DFT results

## tetragonal TiRhAl2 (I4/mmm), at 4.5 GPa
r2SCAN-L results
mean atomic volume: 14.3 A^3/atom

## monoclinic Ca2O2Br2Cl (Cm)
DFT (PBEsol) results
mean atomic volume: 22.1 A^3/atom

## Pt2ZnGa2 (P-3m1)
hybrid DFT (HSE06) results
mean atomic volume: 16.3 A^3/atom

## orthorhombic chlorotrifluoromethane (Cmc2_1), at 6 GPa
rVV10 results
mean atomic volume: 12.1 A^3/atom

## tetragonal Cu2TlAlSe4 (I-4)
r2SCAN+SOC results
mean atomic volume: 23.5 A^3/atom

## BeLi2Cl4 (I-42m)
r2SCAN+SOC results
mean atomic volume: 21.7 A^3/atom

## monoclinic Sr2MnZnO2Se2 (Cm)
DFT (PBEsol) results
mean atomic volume: 20.2 A^3/atom

## monoclinic Cs2TlInO4 (P2/m)
DFT (r2SCAN) results
mean atomic volume: 17.6 A^3/atom

## rhombohedral calcium zirconate (R3c)
PBEsol0 results
mean atomic volume: 12.9 A^3/atom
expt.: CaZrO3 (Pm-3m): volume 12.99 Å³/atom (diffraction)

## Pb5C4Ge (I-4m2)
DFT (r2SCAN) results
mean atomic volume: 21.2 A^3/atom

## rock-salt InN (Fm-3m), -0.8% biaxial strain in the (110) plane
DFT (PBEsol) results
mean atomic volume: 12.4 A^3/atom
expt.: unstrained InN (P63mc): volume 15.39 Å³/atom (diffraction)

## rhombohedral Ga2Al3P3Sb2 (R3m)
hybrid DFT (HSE06) results
mean atomic volume: 23.7 A^3/atom

## monoclinic PbSnS3 (C2/m)
AM05 results
mean atomic volume: 25.2 A^3/atom

## orthorhombic PbSi7 (Cmm2)
DFT (PBEsol) results
mean atomic volume: 23.3 A^3/atom

## cubic Mg7ZnSn4 (P-43m)
hybrid DFT (HSE06) results
mean atomic volume: 25.4 A^3/atom

## trigonal ZrPt2SSe5 (P3m1), +1.5% [0001] uniaxial strain
HSE06+D3(BJ) results
mean atomic volume: 20.5 A^3/atom